Computed values

Mg2Al2Si2O9 [P-3c1]; r2SCAN; total magnetic moment per atom 0.00 μB per atom
hexagonal FeBe<sub>2</sub> [P-62m]; PBE; total magnetic moment per atom 0.00 μB per atom; vs expt.: FeBe2 (P63/mmc): net moment = 0.647 μB/atom (at 5 K, by magnetisation measurements)